{"formula": "Zn3Sr2Ba2F14", "sg": "P3, #143", "xc": "DFT (LDA)", "remark": "doubtful: it includes the strain energy of another functional's geometry", "energy of mixing from Sr4Zn3F14 and Ba4Zn3F14 in the P-62m structure [meV/atom]": 2.889}
{"formula": "InLiSe2(10-10) surface", "sg": "R-3m, #166", "case": "6.7-Å-thick slab", "xc": "DFT-HSE06", "computed smallest direct gap [eV]": 2.143, "observed": "bulk InLiSe2 (Pna21): band gap 2.85 eV"}
{"formula": "Li5NBr2", "sg": "Immm, #71", "case": "neutral Br interstitial (Br_i), 40-atom supercell", "xc": "DFT (LDA)", "net spin moment of the cell [μB]": 0.999, "largest spin moment on one atom [μB]": 0.429}
{"formula": "InScS3", "sg": "P2_1/m, #11", "case": "2D form, 1 ML", "xc": "GW (G₀W₀@r²SCAN)", "computed band gap [eV]": 4.0}
{"formula": "MnPd3Al4", "sg": "P4/mmm", "case": "(110) surface, 8.4 Å film", "xc": "DFT-r2SCAN", "density of states within about 0.2 eV of the Fermi level [states/eV per atom]": 0.399, "spin polarisation near the Fermi level [%]": -22.07, "largest spin moment on one atom [μB]": 3.851}
{"formula": "BaBi3", "sg": "Pm-3m", "xc": "r²SCAN+rVV10", "remark": "doubtful", "mean Fermi velocity [10⁵ m/s]": 7.162}
{"formula": "NiZnMg2O4", "sg": "Cmmm, #65", "xc": "PBEsol+U", "remark": "not the ground state", "volume [Å³/atom]": 9}
{"formula": "RhRu5Ta6(110) surface", "sg": "C2/m, #12", "case": "8.1-Å-thick slab", "xc": "r²SCAN+SOC", "density of states within about 0.2 eV of the Fermi level [states/eV per atom]": 0.798}
{"formula": "In5Hf2", "case": "(100)-oriented film, around 10 angstroms thick, outermost indium swapped out for thallium", "xc": "DFT-HSE06", "work function [eV]": 3.8}
{"formula": "CdTlAsBr6", "sg": "P312, #149", "xc": "DFT (LDA)", "computed smallest direct gap [eV]": 2.651}
{"formula": "IrV11(001) surface", "sg": "Immm, #71", "case": "12.5-Å-thick slab", "xc": "DFT-HSE06", "work function [eV]": 4.9}
{"formula": "BiPd6Ta", "sg": "P4/mmm, #123", "xc": "DFT-HSE06", "density of states within about 0.4 eV of the Fermi level [states/eV per atom]": 0.433}
{"formula": "LaNi2GeN", "sg": "Cmcm", "case": "(100) surface, 7.3 Å film", "xc": "DFT-PBEsol", "density of states within about 0.2 eV of the Fermi level [states/eV per atom]": 0.657}
{"formula": "BeGeSb2(110) surface", "sg": "I-42d, #122", "case": "10.3-Å-thick slab", "xc": "DFT-PBEsol", "surface energy [J/m2]": 0.8}
{"formula": "As14Au2Te19", "sg": "P1, #1", "case": "near configuration", "xc": "DFT (LDA)", "remark": "doubtful: it includes the strain energy of another functional's geometry", "interaction energy of the pair (negative for attraction) [eV]": -0.524}
{"formula": "chalcopyrite AlAgS2", "sg": "I-42d, #122", "xc": "DFT-HSE06", "computed widest gap near the Fermi level [eV]": 3.157, "computed gap between filled and empty levels [eV]": 3.157, "observed": "band gap 3.13 eV (single crystal, room-temperature gap)"}